GGA-PBEsol gives Hf2Ti4C3N (space group C2) a cell volume per atom of 12.7 Å^3/atom.
r²SCAN gives Ti4Fe (space group I4/m) ((001)-plane biaxial strain: +1.6%, cell clamped out of plane) an average nearest-neighbour interatomic distance of 2.569 angstrom, a minimum first-shell coordination distance d_min of Ti of 2.569 angstrom and a longest Ti–X distance (X = first-shell neighbor) of 3.000 angstrom.
GGA-PBEsol gives CdHg3ZnSe5 (space group Imm2) (at 2 GPa) (remark: without LO-TO splitting) an ω_max(Γ) of 212 1/cm.
r²SCAN gives CaB2HfO6 (space group R-3c) (remark: without LO-TO splitting) an ω_max(Γ) of 1253 1/cm.
GGA-PBEsol gives KAgSe (space group P4/nmm) a cell volume per atom of 25.1 Å^3/atom. Experimentally, it has a volume of 25.84 Å³/atom (diffraction).
r²SCAN predicts that Sr2Ru4Ge2AsP (space group Amm2) (-2% isotropic strain within the (100) plane) has a lowest optical phonon frequency at Γ (imaginary shown as negative) of 113.3 1/cm.
GGA-PBEsol gives CdHg3SeS2Te (space group Cm) a compression modulus of 52 GPa.
r²SCAN gives ZrTi2N3 (space group P4/nmm) a theoretical band-gap energy of 0.00 eV.
HSE06+D3(BJ) predicts that Hf2SnPtSe8 (space group P2/m) has a density of states within about 0.4 eV of the Fermi energy of 0.106 states/eV per atom.
optB88-vdW gives TiRu2AgAl2 (space group Cmmm) a density of states within about 0.2 eV of the Fermi energy of 0.553 states/eV per atom.
GGA-PBEsol gives Ti4NiAu (space group P4/mmm) an E_form of -0.34 eV per atom.
rVV10 predicts that InSb3Se3Te3 (space group Pm) has a cell volume per atom of 30.8 Å^3/atom.